compound, symmetry, case, functional, remark, result, measured
magnesium zinc molybdenum nitride MgZnMo2N4, "P-3m1, No. 164", -, r²SCAN, -, lattice constant a 2.899 Å; lattice parameter c 10.83 Å, -
intermetallic Ti3Ta2Ru4Co, "P4mm, No. 99", -, r2SCAN+SOC, -, D(E) averaged from about 0.4 eV below to about 0.4 eV above EF 0.860 states/eV per atom, -
BaFeS2O8, "P-3, No. 147", -, HISS, -, calculated electronic gap between occupied and empty levels 5.584 eV; maximum atom-resolved spin moment 3.649 Bohr magnetons, -
intermetallic Ti3RhCo2Ir6, "P2/m, No. 10", -, mBEEF, -, D(E) averaged from about 0.4 eV below to about 0.4 eV above EF 0.804 states/eV per atom, -
Ca5Ir3O12, P-62m, -, BLYP, -, D(E) averaged from about 0.4 eV below to about 0.4 eV above EF 0.543 states/eV per atom, -
silver aluminate (AgAlO2), "Pna21, No. 33", "substitutional Ru on the Ag site (Ru_Ag), 1 out of 8", GAM, "doubtful: the moment doesn't fit the electron count, so bands are partly filled on this k-mesh", calculated widest DOS gap near the Fermi level EF 0.345 eV; calculated electronic gap between occupied and empty levels 0.000 eV, undoped AgAlO2 (Pna21): band gap = 2.95 eV (powder)
Heusler MnCo2Si, Fm-3m, -, r2SCAN+rVV10, -, net magnetic moment of the simulation cell (spin only) 40 Bohr magnetons; maximum atom-resolved spin moment 3.135 Bohr magnetons, "ordered moment = 3.6 μB (L21, for Mn)"
InGa5Al2N8, C222, "neutral In interstitial, 32-atom cell", HSE, -, calculated widest DOS gap near the Fermi level EF 1.499 eV; calculated electronic gap between occupied and empty levels 0.000 eV, -